Calculated properties

Formula & Space group & System & Theory & Remark & Result & observed \\
\hline
OsAl2 & I4/mmm & - & MS2 & - & a-axis lattice constant 3.150 Å; unit cell dimension c 8.314 Å & a = 3.162, c = 8.302 Å (MoSi2 type) \\
demicheleite-(Br) (bismuth sulfobromide) & - & - & DFT (r2SCAN) & - & a-axis lattice constant 8.365 Å; unit cell dimension c 10.147 Å & a = 8.02, b = 4.01, c = 9.7 Å (diffraction, on the paper's own axes) \\
wolframite-type MnMoO4 & P2/c & - & revPBE+D3 & D3 may have made this false & local spin moment on Mn 3.75 μB & - \\
Hg3Se2Br2 & C2/m & geometry optimized at the r²SCAN+rVV10 level & DD-RSH-CAM with spin-orbit coupling & - & calculated lowest direct bandgap 3.02 eV & band gap 2.22 eV (direct) \\
yttrium hexaboride & Pm-3m & - & HSE06+D3 & - & a-axis lattice constant 4.047 Å & a = 4.103 Å (CaB6 type, polycrystal, prepared from elements) \\
lithium manganese phosphate & Pnma & - & r2SCAN+D4 & in its own antiferromagnetic order & net magnetic moment μ 0.00 Bohr magnetons per atom & - \\
frankdicksonite (barium fluoride) & - & - & r2SCAN-L & - & formation energy per atom -4.03 eV atom⁻¹ & formation enthalpy -287 kcal/mol (fluorite type, 298 K) \\
Yb-211 (BaYb2CuO5) & - & - & r2SCAN+rVV10 & - & average volume per atom 13.1 Å3/atom & volume 13.28 Å³/atom (diffraction) \\
Sr2CaWO6 & P21/c & - & vdW-DF-cx & - & a-axis lattice constant 5.741 Å; unit-cell edge length b 5.864 Å; unit cell dimension c 9.998 Å; β 125.22 degrees & a = 5.77, b = 5.854 Å (powder X-ray diffraction, on the paper's own axes) \\
orthorhombic praseodymium scandate & - & - & DFT (r2SCAN) & - & formation energy per atom -3.77 eV atom⁻¹ & - \\
lacunar spinel AlV4S8 & F-43m & - & r2SCANh & - & a-axis lattice constant 9.825 Å & a = 9.688 Å (single crystal, single-crystal X-ray diffraction) \\
hexagonal magnesium diboride & - & - & B3LYP & without LO-TO splitting & highest-frequency Γ mode without LO–TO splitting 736 cm^-1 & - \\
YVO4 & I41/amd & - & LAK & - & a-axis lattice constant 7.168 Å; unit cell dimension c 6.341 Å & a = 7.13 Å (ZrSiO4 type) \\
SrFe12O19 & P63/mmc & - & revPBE & - & net magnetic moment μ 0.62 Bohr magnetons per atom & saturation moment per atom 0.644 μB (M-type hexagonal ferrite (magnetoplumbite), 0 K) \\
RuGa2 & Fddd & - & PBE0 & - & formation energy per atom -0.60 eV atom⁻¹ & formation enthalpy -123 kJ/mol (powder, high-temperature direct synthesis calorimetry) \\
rhombohedral Bi & R-3m & - & r2SCANh & - & Debye temp. 124 K & Debye temperature 119 K (low-temperature value) \\